{"compound": "Hg2Be2SeTe3", "space_group": "P3m1, #156", "system": "ε_biax = +0.8% in the (10-10) plane", "method": "r2SCAN-L", "atomic volume [Å³/atom]": 27.9}
{"compound": "CsCl-type PdCu", "method": "WC", "remark": "doubtful: it includes the strain energy of another functional's geometry", "formation energy from the elements [eV atom⁻¹]": -0.11, "experiment": "formation enthalpy -0.131 eV/atom"}
{"compound": "Mg4Zn4S7Se", "space_group": "P3m1, #156", "method": "DD-RSH-CAM", "computed band gap [eV]": 3.79}
{"compound": "CoAuCuIn3", "space_group": "P-3m1, #164", "method": "MACE-MPA-0 (machine-learned potential)", "c44 [GPa]": 30.12, "polycrystalline Poisson's ratio ν (Hill average)": 0.371, "polycrystalline longitudinal sound velocity [km s⁻¹]": 3.342, "polycrystalline transverse sound velocity [km s⁻¹]": 1.512, "ΘD (elastic) [K]": 186.7}
{"compound": "Cs2PdHg2Cl8", "space_group": "C2/m, #12", "method": "M06-SX", "computed smallest direct gap [eV]": 4.192}
{"compound": "ZrTaFe2Ir2Ga2", "space_group": "P-4m2", "method": "PBEsol", "atomic volume [Å³/atom]": 14.3}
{"compound": "PbMn2Cl6", "space_group": "P-31m, #162", "system": "-1% [0001] uniaxial strain", "method": "r2SCAN", "highest spin moment of any atom [μ_B]": 4.527, "strain energy Es [meV per atom]": 0.240, "uniaxial stress (tension positive) [GPa]": -0.288}
{"compound": "Li2MnZrSe4", "space_group": "P2/m, #10", "system": "magnetic ordering: ferromagnetic", "method": "PBEsol", "atomic volume [Å³/atom]": 19.5}
{"compound": "TiNb2Ru4Al", "space_group": "R-3m, #166", "system": "ordering with R-3m symmetry, 50% of pairs unlike", "method": "r2SCAN", "theoretical density [g cm⁻³]": 9.312, "average nearest-neighbor distance ⟨dNN⟩ [Å]": 2.636, "lattice parameter a [Å]": 4.366, "lattice constant c [Å]": 43.10}
{"compound": "HfTaTi2O8", "space_group": "C2/m", "system": "+4.5% biaxial strain in the (001) plane", "method": "HSE06", "computed band gap [eV]": 0.00}
{"compound": "SrAg2SeTe", "space_group": "P3m1, #156", "method": "PET-OMAD-S (machine-learned potential)", "atomic volume [Å³/atom]": 25.9}
{"compound": "ZrAg3", "space_group": "Pm-3m", "method": "WC", "electronic DOS in a window of about ±0.2 eV centered on the Fermi energy [states/eV per atom]": 1.472, "avg. Fermi velocity vF [10⁵ m/s]": 2.551}
{"compound": "Ga5Al3TeSe7", "space_group": "P3m1, #156", "method": "r2SCAN", "computed band gap [eV]": 0.88}
{"compound": "MgLuCu2", "space_group": "Fm-3m, #225", "method": "r2SCAN+D4", "electronic DOS in a window of about ±0.2 eV centered on the Fermi energy [states/eV per atom]": 0.615, "avg. Fermi velocity vF [10⁵ m/s]": 5.804}
{"compound": "MgCd2HgTe4", "space_group": "P3m1", "method": "PBEsol+D3", "formation energy from the elements [eV atom⁻¹]": -0.35}
{"compound": "C2H3N", "space_group": "P2_1/c, #14", "system": "3 GPa", "method": "rVV10", "frequency of the lowest Γ-point optical mode (negative values denote imaginary frequencies) [1/cm]": 94.02}
{"compound": "LiLa2RuO6", "space_group": "P21/c", "system": "+2.4% biaxial strain in the (001) plane", "method": "r2SCAN", "absorption edge at α = 10 μm⁻¹ [eV]": 2.344, "589 nm reflectivity [%]": 24.48, "refractive index at 589 nm": 2.954, "optical extinction coefficient at a wavelength of 589 nm": 0.111, "refractive index at 193 nm": 2.245, "optical extinction coefficient at a wavelength of 193 nm": 1.131}
{"compound": "Mg2RuCu", "space_group": "P4/mmm", "method": "r2SCAN-L", "atomic volume [Å³/atom]": 14.9}
{"compound": "CoPt7", "space_group": "Fm-3m", "system": "spins alternating (111) planes", "method": "r2SCAN", "remark": "doubtful", "ΔE vs. the FM-initialized calculation [meV per Co atom]": 48.95}
{"compound": "C10H16N2O8Pd", "space_group": "P1, #1", "method": "rVV10", "lattice parameter a [Å]": 4.802, "lattice constant b [Å]": 5.103, "lattice constant c [Å]": 13.55, "theoretical density [g cm⁻³]": 2.097, "average nearest-neighbor distance ⟨dNN⟩ [Å]": 1.149, "minimum distance from C to its nearest neighbors [Å]": 1.097, "experiment": "a = 4.886, b = 5.16, c = 13.365 Å (single crystal, 200 K, single-crystal X-ray diffraction, on the paper's own axes)"}
{"compound": "Ni2AuIn", "space_group": "P4/mmm", "system": "-0.75% biaxial strain in the (100) plane", "method": "MACE-MPA-0 (machine-learned potential)", "atomic volume [Å³/atom]": 14.8}
{"compound": "Mn2N", "space_group": "Pnnm", "system": "+2% biaxial strain in the (001) plane", "method": "PBEsol+DMFT", "largest long-lived d-shell local moment in the paramagnetic state [μ_B]": 3.072, "largest instantaneous d-shell magnetic moment [μ_B]": 3.397}
{"compound": "Bi3O4I", "space_group": "P4/mmm, #123", "method": "HSE06", "atomic volume [Å³/atom]": 19.2}
{"compound": "SrPdIrAl5", "space_group": "Imm2, #44", "method": "r2SCAN", "bulk modulus K [GPa]": 79}
{"compound": "TeSe3O", "space_group": "P1, #1", "system": "1 GPa", "method": "RS-DDH", "computed smallest direct gap [eV]": 1.710}
{"compound": "NbCu", "space_group": "P4/nmm, #129", "method": "MS-B86bl", "electronic DOS in a window of about ±0.2 eV centered on the Fermi energy [states/eV per atom]": 0.963, "avg. Fermi velocity vF [10⁵ m/s]": 2.917}
{"compound": "TiNbTe", "space_group": "P4/nmm, #129", "method": "r2SCAN+D3(BJ)", "electronic DOS in a window of about ±0.2 eV centered on the Fermi energy [states/eV per atom]": 0.759}
{"compound": "CrFe2Rh", "space_group": "I4/mmm, #139", "method": "MACE-MPA-0 (machine-learned potential)", "remark": "without LO-TO splitting", "highest Γ-point phonon frequency [1/cm]": 219}
{"compound": "CsKWBr6", "space_group": "F-43m, #216", "method": "PET-OMat-S (machine-learned potential)", "isotropic shear modulus μ (Hill approximation) [GPa]": 3.63, "Hill Young's modulus EH [GPa]": 9.66, "c11 [GPa]": 12.84, "c12 [GPa]": 7.77, "c44 [GPa]": 4.62, "polycrystalline Poisson's ratio ν (Hill average)": 0.330}
{"compound": "CrMn2AlB4", "space_group": "Pmmm, #47", "method": "MACE-MPA-0 (machine-learned potential)", "isotropic shear modulus μ (Hill approximation) [GPa]": 154.2, "Hill Young's modulus EH [GPa]": 383.4, "polycrystalline Poisson's ratio ν (Hill average)": 0.243, "polycrystalline longitudinal sound velocity [km s⁻¹]": 8.987, "polycrystalline transverse sound velocity [km s⁻¹]": 5.233, "ΘD (elastic) [K]": 845.0}
{"compound": "NiAgPt", "space_group": "Imma, #74", "system": "4.5 GPa", "method": "PBEsol", "magnetization M [μB/atom]": 0.20}
{"compound": "WGeO4", "space_group": "P-42_1m, #113", "method": "MACE-MPA-0 (machine-learned potential)", "remark": "without LO-TO splitting", "highest Γ-point phonon frequency [1/cm]": 638}